First-principles data

With SevenNet-0 (machine-learned potential), we obtain for the (110) surface plane of rocksalt SrS (4.2 Å thick film) a surface energy of 0.66 J/m2. Calculations on rhombohedral Li2Sr6SbAsO12 in R-3 with r²SCAN yield a mean electron effective mass of 0.47 m_e. With SCAN, we obtain for orthorhombic In2AlAs2Sb in Imm2 (remark: doubtful: it includes the strain energy of another functional's geometry) a formation energy of -0.30 eV/atom. With GGA-PBEsol, we obtain for zinc-blende CuCl in F-43m a birefringence (extraordinary less ordinary index) of 0.000. As measured, bulk YNbO4 (monoclinic fergusonite, C2/c) has a band gap of 4.55 eV (powder, UV-vis diffuse reflectance). With HSE06@PBE, we obtain for the (001) surface plane of monoclinic YNbO4 in P2/c (5.3 Å thick film) a calculated band gap of 5.97 eV. With PET-OMat-S (machine-learned potential), we obtain for MnFeCo in I4mm a formation energy of 0.03 eV/atom. With GGA-PBE, we obtain for a Cu_Fe center (site 1 of 2) in orthorhombic NiFe in Cmmm (1 out of 18) a lattice constant a of 3.573 Å, a lattice constant b of 10.77 Å, a lattice constant c of 3.543 Å, a mean distance from the doped site to its 12 nearest neighbours of 2.530 Å and a change in volume per atom of 0.025 %. With GGA-PBE, we obtain for a V_Zn^0 center (site 2 of 2) in orthorhombic MgZn3O4 in Pmm2 (32-atom supercell, elemental reference states) a formation energy of 5.48 eV. Calculations on cubic Ca3GeS in Pm-3m with SevenNet-0 (machine-learned potential) yield a shear modulus (Hill average) of 24.45 GPa, a Young's modulus (Hill average) of 63.39 GPa, an elastic constant C11 of 110.7 GPa, an elastic constant C12 of 22.39 GPa, an elastic constant C44 of 16.10 GPa and a Poisson's ratio (Hill average) of 0.296. With HSE06@PBE, we obtain for the (11-20) surface plane of trigonal BeMgO2 in P3m1 (7.6 Å thick film) a calculated band gap of 5.00 eV. Calculations on RbAsO2 in Pbcm with r²SCAN yield a formation energy of -1.68 eV/atom. With GGA-PBEsol, we obtain for the (110) surface of FeAl in Pm-3m (10.3 Å film) a density of states within about 0.2 eV of the Fermi level of 0.978 states/eV per atom, a spin polarisation near the Fermi level of -56.54 % and a largest spin moment on one atom of 1.849 μB. Calculations on hexagonal WMoN2 in P63/mmc with r²SCAN (remark: doubtful: the average over energy may be far from the value at the Fermi level itself, and can even change the other way) yield a density of states within about 0.4 eV of the Fermi level of 0.358 states/eV per atom. Calculations on a nanosheet of SnPbSSe with rSCAN (remark: doubtful: it includes the strain energy of another functional's geometry) yield a formation energy of -0.48 eV/atom. With DFT-LDA, we obtain for a Sn_Bi center (site 2 of 3) in a sheet of Bi3SbS6 (1 out of 6) (remark: doubtful) a work function of 5.65 eV. Calculations on a H_i^0 center in fcc K (27 atoms per supercell) with GGA-PBEsol yield a largest shift of a host atom of 0.280 Å. Calculations on a sheet of 2H-WSSe in P63mc (3 layers) with DFT-LDA (remark: doubtful) yield an ionization energy of 3.58 eV. With GGA-PBE, we obtain for the (11-20) surface plane of trigonal Mg2CdZnO4 in P3m1 (5.0 Å thick film) a calculated smallest direct gap of 1.850 eV. Calculations on a sheet of 6H-CdI2 in P3m1 (2 layers) with PET-OMAD-S+D3(BJ) (machine-learned potential) yield a cleavage energy of 0.37 J/m2. With RPBE, we obtain for the (10-10) surface of wurtzite InN in P63mc (12.4 Å film) an ionization energy of 4.90 eV. Calculations on the (100) surface plane of tetragonal TaNiAl2 in I-4m2 (3.8 Å thick film) with GGA-PBE (remark: doubtful) yield a density of states within about 0.2 eV of the Fermi level of 0.524 states/eV per atom. With DFT-LDA, we obtain for orthorhombic Al4P3Sb in Pmm2 a volume of 21.9 Å³/atom. With r²SCAN, we obtain for a C_N center in hexagonal Na2NBr in P-6m2 (1 out of 8) a substitution energy of -0.36 eV. With r²SCAN+rVV10, we obtain for monoclinic Mn2NbVO7 in Cm (remark: doubtful: it includes the strain energy of another functional's geometry) an energy of mixing from Mn2V2O7 and Mn2Nb2O7 in the C2/m structure of -0.579 meV/atom.